Simulation summary

| compound | symmetry | system | experimental value | functional | remark | volume [Å³ per atom] |
|---|---|---|---|---|---|---|
| Ge$_{7}$Si$_{5}$ | P3m1, trigonal | - | - | GFN1-xTB (tight binding) | - | 23.2 |
| TlSbPBr | R3m, rhombohedral | (0001) in-plane biaxial strain of +1.6% | - | PET-OMAD-S (machine-learned potential) | - | 27.7 |
| Al$_{2}$LuScO$_{6}$ | P$\bar{3}$m1, trigonal | - | - | SevenNet-l3i5 (machine-learned potential) | - | 11.0 |
| GaInNAs | P3m1, trigonal | - | - | PET-OMat-S (machine-learned potential) | - | 19.7 |
| β-V$_{2}$Zn$_{2}$O$_{7}$ | - | -2.4% [100] uniaxial strain | unstrained V2Zn2O7 (C2/m): volume 12.71 Å³/atom (diffraction) | DFT (LDA) | - | 11.5 |
| Ru2NiCo | R-3m | - | - | DFT-PBEsol | - | 12.0 |
| NiHfSi$_{4}$ | Amm2, orthorhombic | under 4 GPa pressure | - | WC | doubtful: it relaxed to a cell whose proportions differ from the given one's by over 8% | 13.7 |
| α-Ge | - | - | volume 22.64 Å³/atom (298 K, diffraction) | WC | - | 23.0 |
| ordered Sn$_{0.25}$Si$_{0.75}$C | P$\bar{4}$3m, cubic | -1.2% [111] uniaxial strain | - | PBE+D3 | - | 11.6 |
| AlRbPBr | Cc, monoclinic | - | - | DFT-PBEsol | - | 31.2 |
| AlGaO$_{3}$ | Pm$\bar{3}$m, cubic | - | - | AM05 | - | 9.6 |
| beta-AgI | P63mc | - | volume 34.03 Å³/atom (diffraction) | DFT-r2SCAN | - | 36.0 |
| ordered Ge$_{0.5}$Si$_{0.5}$O$_{2}$ | F$\bar{4}$3m, cubic | under 1.5 GPa pressure | - | DFT-PBE | - | 19.1 |
| Mo$_{2}$Ta$_{2}$CN$_{3}$ | P4/mmm, tetragonal | under 8 GPa pressure | - | PET-MAD-S 1.6 (machine-learned potential) | - | 10.2 |
| In$_{3}$Pt$_{3}$BC | Amm2, orthorhombic | - | - | MACE-MPA-0 (machine-learned potential) | - | 22.2 |
| Zn$_{3}$Hg$_{3}$SSe$_{5}$ | P3m1, trigonal | - | - | PET-OMAD-S (machine-learned potential) | - | 24.9 |